First-principles data

At the PBE level, PbCuO2 in P4/mmm shows an average DOS within approximately ±0.2 eV of the Fermi level of 0.352 states/eV per atom, an average vF of 4.436 10⁵ m/s, a polycrystalline shear modulus in the Voigt-Reuss-Hill approximation of 48.05 GPa, a polycrystalline Young's modulus (Hill) of 125.7 GPa, a C11 of 214.4 GPa and a C12 of 113.5 GPa. At the PBE level, Sr2ZrTiO6 in Amm2 (relaxed from the Cm phase) shows a total-energy difference E − E_Amm2 of 0.00 meV per atom. At the rev-vdW-DF2 level, a sheet of NiSBr shows a WF of 5.53 eV. According to PBE+D3(BJ), TiS2 (titanium disulfide) in P-3m1 has a unit-cell parameter a of 3.356 Å, a cell parameter along the c axis of 5.512 Å, a D_calc of 3.458 g/cm3, a ⟨dNN⟩ of 2.408 Å, a shortest S–X distance (X in the first shell) of 2.408 Å and a longest S–neighbour distance in the first coordination sphere of 2.408 Å. When it is measured, a = 3.412 Å (CdI2 type) and the density is 3.22 g/cm³ (293 K). According to rev-vdW-DF2, 1T-TiSSe has an average DOS within approximately ±0.2 eV of the Fermi level of 0.273 states/eV per atom, an average vF of 3.358 10⁵ m/s, a polycrystalline shear modulus in the Voigt-Reuss-Hill approximation of 27.07 GPa, a polycrystalline Young's modulus (Hill) of 65.75 GPa, a C11 of 121.2 GPa and a C12 of 26.54 GPa. At the PBE+SOC level, PbCNi3 in Pm-3m shows an average DOS within approximately ±0.2 eV of the Fermi level of 0.778 states/eV per atom. According to LDA, MgAl2CGe in P3m1 (+1.2% uniaxial strain along [0001]) has a volume per atom of 15.1 Å³ per atom. According to PBE, rhombohedral scandium fluoride in R-3c (with the lattice vectors of InF3) has a min. optical phonon freq. at Γ (imag. as negative) of 62.33 cm^-1, a direction-averaged optical dielectric constant of 2.275, a polarization-averaged long-wavelength refractive index of 1.508 and a ne − no of 0.029. As measured, unstrained ScF3 (Pm-3m) has a refractive index of 1.4 (single crystal, refractometry at 589 nm). At the PBE level, BaCaZr2O6 in P4/mmm shows a heat of formation of -3.22 eV per atom. At the PBE level, Cu2ZnSnSe4 (CZTSe) in I-42m (+2.4% (001) biaxial strain, out-of-plane dimension fixed) shows a strain energy per atom of 9.574 meV per atom and a direction-averaged in-plane stress σip (positive for tension) of 2.602 GPa. At the PBE level, RuCuAl2 in P4/mmm ((100) plane strained biaxially by -1%) shows an average DOS within approximately ±0.2 eV of the Fermi level of 0.307 states/eV per atom, an average vF of 6.439 10⁵ m/s, a strain energy per atom of 2.016 meV per atom and a direction-averaged in-plane stress σip (positive for tension) of -2.389 GPa. According to LDA, CdCuW2O8 in P2 has a mean bond length between the Cu site and its 6 nearest neighbours of 2.076 Å. According to PET-OMAD-S (machine-learned potential), AgCuAl6 in P4/mmm has a K0 of 88 GPa. According to PBE, GeC in R-3m has a C13 of 29.07 GPa, a C33 of 390.8 GPa and a C44 of 94.93 GPa. According to r²SCAN, cubic strontium molybdate(IV) has an average DOS within approximately ±0.2 eV of the Fermi level of 0.362 states/eV per atom, a polycrystalline shear modulus in the Voigt-Reuss-Hill approximation of 89.56 GPa, a polycrystalline Young's modulus (Hill) of 233.8 GPa, a C11 of 372.0 GPa, a C12 of 114.6 GPa and a C44 of 70.02 GPa. In the lab, it shows a shear modulus of 70 GPa (cubic perovskite). At the PET-OMat-S (machine-learned potential) level, Mo2CSi in R-3m shows a heat of formation of -0.11 eV per atom. According to vdW-DF-C09, B2NSb in P-3m1 has an average DOS within approximately ±0.2 eV of the Fermi level of 0.209 states/eV per atom. At the PBEsol level, Na6CS in Pmmm (under 1.5 GPa pressure) shows a volume per atom of 24.6 Å³ per atom. At the PBEsol level, TiSi3O8 in P3m1 shows a computed lowest direct band-gap energy E_dir of 4.378 eV. According to PBE, LuIn2GaO6 in P-6m2 has an electron band mass of 0.20 mₑ. According to r²SCAN, Sc5B2N7 in R3m has a volume per atom of 12.2 Å³ per atom. At the r²SCAN level, MnCoPt in P3m1 shows an average DOS within approximately ±0.2 eV of the Fermi level of 0.722 states/eV per atom, an average vF of 4.165 10⁵ m/s, a spin polarization P close to the Fermi level of -62.78 % and a maximum spin magnetic moment on a single atom of 3.826 μ_B. According to PBE, monoclinic nickel tungstate (under uniaxial strain of -1.2% in the [100] direction) has a magnetic moment of 0.33 μ_B/atom. At the HSE06 level, VSnS4 in C2/m shows a magnetic moment of 0.17 μ_B/atom.